{"compound": "rocksalt LiBr", "method": "MACE-MPA-0 (machine-learned potential)", "v_L (polycrystal) [km/s]": 3.725, "shear sound speed (polycrystalline) [km/s]": 2.164, "elastic Debye temperature θ_D [K]": 258.6, "expt.": "longitudinal speed of sound = 3.624 km/s (rock salt, 295 K, Hill average of single-crystal elastic constants, ultrasonic pulse), transverse speed of sound = 2.07 km/s (at 298 K), Debye temperature = 246.8 K (rock salt, from elastic constants)"}
{"compound": "monoclinic TiGe₃O₈", "space_group": "C2/m, No. 12", "method": "hybrid DFT (HSE06)", "calculated smallest direct gap [eV]": 3.654}
{"compound": "tetragonal Au₃In₃N₂As₂", "space_group": "P4mm, No. 99", "method": "DFT (PBEsol)", "DOS within ~0.2 eV of E_F [states/eV per atom]": 0.332}
{"compound": "CsAg2In2As3", "space_group": "P-4m2", "system": "+1.5% biaxial strain in the (001) plane", "method": "DFT (PBEsol)", "relative change in the (001) interplanar spacing [%]": -1.788}
{"compound": "Li2SbBiO6", "space_group": "R3", "method": "r2SCAN+rVV10", "V/N [Å3/atom]": 11.6}
{"compound": "cubic Li₂CdPd", "space_group": "Fm3̄m, No. 225", "method": "DFT (PBEsol)", "calculated band gap [eV]": 0.00}
{"compound": "trigonal CdZnSeTe", "space_group": "P3m1, No. 156", "method": "DFT (PBEsol)", "V/N [Å3/atom]": 28.1}
{"compound": "rhombohedral Ba₂BiTaO₆", "system": "-1% biaxial strain in the (0001) plane", "method": "HSE06@PBE", "calculated smallest direct gap [eV]": 3.733, "expt.": "Ba2BiTaO6 (R-3): band gap = 3.2 eV (film, 40 nm, optical absorption)"}
{"compound": "orthorhombic HfMoN", "space_group": "Pmn2₁, No. 31", "method": "DFT (PBE)", "N(E_F) [states/eV per atom]": 0.537}
{"compound": "rhombohedral MgSb₂VO₆", "space_group": "R3, No. 146", "method": "PBE+U", "formation energy from the elements [eV/atom]": -2.18}
{"compound": "hexagonal TaW₂PtSe₈", "space_group": "P6̄m2, No. 187", "method": "PBE+D3(BJ)", "V/N [Å3/atom]": 20.4}
{"compound": "BaPbSn2O6", "space_group": "P4/mmm", "method": "DFT (PBEsol)", "remark": "without LO-TO splitting", "highest optical phonon frequency at Γ [cm^-1]": 716}